Mg2Zn3O5 (Imm2), +2% uniaxial strain along [100]
functional: GGA-PBEsol
V/N: 11.9 Å3/atom

CdHgZn2S4 (P3m1)
functional: GGA-PBEsol
remark: without LO-TO splitting
highest optical phonon frequency at Γ: 333 1/cm

ordered Hf0.5Zr0.5O2 (Pc, No. 7), -2.4% biaxial strain parallel to (001)
functional: r2SCAN meta-GGA
remark: doubtful
electron effective mass m*: 1.34 m_e

Bi2Ca4O (I4/mmm, No. 139)
functional: r²SCAN+rVV10
minimum optical phonon frequency ω_min at the Γ point (imaginary modes negative): 62.60 1/cm

wurtzite gallium mononitride (P6_3mc, No. 186), -1.5% biaxial strain parallel to (11-20)
functional: GFN1-xTB (tight binding)
V/N: 12.7 Å3/atom
lab value: unstrained GaN (P63mc): volume = 11.52 Å³/atom (diffraction)

ordered AgI0.5Br0.5 (Imm2, No. 44)
functional: PBE+D3
V/N: 26.4 Å3/atom

Zr3GeO8 (Cmmm, No. 65)
functional: GGA-PBE
V/N: 12.2 Å3/atom
lab value: Zr3GeO8 (I-42m): volume = 10.91 Å³/atom (diffraction)

NiIrDy2 (Fm-3m, No. 225), uniaxial [001] strain of +1.5%
functional: r2SCAN meta-GGA
calculated band-gap energy: 0.00 eV

ordered In0.5GaAl0.5O3 (R3, No. 146)
functional: r2SCAN meta-GGA
electron effective mass m*: 0.28 m_e

FeCoLuO4 (R3m, No. 160)
functional: GGA-PBE
remark: doubtful
average DOS within approximately ±0.2 eV of the Fermi level: 0.521 states/eV per atom
spin polarization near the Fermi level: -51.91 %

TiAl2SrO6 (P4/mmm, No. 123)
functional: GGA-PBEsol
V/N: 9.8 Å3/atom

BiFe2AsO6 (R3, No. 146)
functional: PET-OMat-S (machine-learned potential)
Hill shear modulus: 21.50 GPa
E_Hill: 57.27 GPa
c11: 143.5 GPa
c12: 66.60 GPa
c13: 8.44 GPa
c33: 91.23 GPa

ordered W0.5Mo0.5Te0.5Se1.5 (P1, No. 1), +2% uniaxial deformation along [001], cell otherwise fixed
functional: optB88-vdW
harmonic mean of the directional hole effective masses: 1.007 m_e

Cd3Mg2LiO8 (R3m, No. 160), in the unit cell of LiMg2Mn3O8
functional: GGA-PBEsol
calculated band-gap energy: 0.00 eV

CuAu-ordered In0.5Ga0.5P
functional: GW (G0W0@PBEsol)
calculated minimum vertical band gap: 1.379 eV
lab value: In0.5Ga0.5P (alloy, F-43m): band gap = 1.9 eV (295 K)

Eu10RuHg3 (P63/mmc)
functional: PBE+U
formation enthalpy: -0.22 eV atom⁻¹